DFT results

germanium carbide (Cm) (+2.4% strain along the [010] axis, no transverse cell relaxation) was studied in GGA-PBEsol, where its computed Eg equals 0.00 eV.
potassium hexafluorotantalate (P42/mcm) was studied in GGA-PBE, where its computed Eg equals 6.43 eV.
Within HSE06@PBE, SrCd2As2 (P-3m1) is found to have a computed Eg of 0.88 eV.
antimony trisulfide (R-3m) was studied in GW (G0W0 from PBE), where its computed Eg equals 0.40 eV. Experiment gives Sb2S3 (Pnma) a band gap of 1.63 eV (300 K, direct).
Within WC, Fe3Ir4Ni2Si3 (P-3m1) is found to have a computed Eg of 0.00 eV.
Within GW (G0W0 from PBE), LiF2H (R-3m) is found to have a computed Eg of 12.49 eV.
Within BLYP, ordered VSn0.5Ge0.5 (Pmmm) is found to have a computed Eg of 0.00 eV.
Within HSE, Ba2ZrRuO6 (Fm-3m) is found to have a computed Eg of 0.00 eV.
γ-lithium metaborate (-0.5% [001] uniaxial strain) was studied in GW (G0W0 from PBE), where its computed Eg equals 9.94 eV. When unstrained LiBO2 (P21/c) is measured, the optical gap is 7.56 eV (vacuum-UV transmission cutoff).
Within GGA-PBEsol, MoSb2 (Pnnm) (ε_biax = +0.8% in the (001) plane) is found to have a computed Eg of 0.00 eV.
Zn2PCl (P3m1) was studied in PBE+D3(BJ), where its computed Eg equals 0.00 eV.
Nb2MoN3 (P-6m2) (+1.5% [1-100] uniaxial strain) was studied in GGA-PBE, where its computed Eg equals 0.00 eV.